## Zn2Ta2O7 [C2/c]
r2SCANh results
mean atomic volume: 12.5 Å3/atom

## Sr3B3N4SCl [Cmc2_1]
HSE06 results
computed E_gap: 0.00 eV

## Be3Si3B2N8 [Pc]
HSE06 results
computed minimum direct band gap: 6.62 eV
crystal density: 3.34 g/cm3
E_compound − E_competing phases: 102 meV/atom

## Ba2Mo2O4(OH)F7 [P1]
r2SCAN results
magnetic moment per atom: 0.00 Bohr magnetons per atom

## AgAl(AsO4)F [C2/c]
r2SCAN+rVV10 results
magnetic moment per atom: 0.00 Bohr magnetons per atom

## N3SO2F(10-1) slab [Cc]
r2SCAN+rVV10 results
remark: may be polar
surface energy σ: 0.26 J/m^2

## ZrWSi(001) slab [Pnma]
r2SCAN results
surface energy σ: 2.62 J/m^2

## Pb2SeF2(001) slab [I4/mmm]
r2SCAN+rVV10 results
remark: may be polar
surface energy σ: 1.42 J/m^2

## antifluorite Rb2Se [Fm-3m]
r2SCAN+rVV10 results
shear modulus of elasticity: 7 GPa
Young modulus: 17 GPa

## SrCu9Si4 [I4/mcm]
r2SCAN results
mean atomic volume: 13.5 Å3/atom
experimental value: volume 13.78 Å³/atom (diffraction)

## Al2SbAs [Pmn2_1]
HSEsol results
heat of formation: -0.40 eV atom⁻¹

## LiGdHg10Se4S8(02-1) slab [P1]
r2SCAN+rVV10 results
remark: perhaps lowered by a distortion
surface energy σ: 0.42 J/m^2